Compound, Space group, Case, Method, Volume [Å³ per atom], measured
zinc-blende CdTe, F-43m, +1.2% biaxial strain in the (001) plane, r²SCAN, 35.5, unstrained CdTe (F-43m): volume 34.01 Å³/atom (diffraction)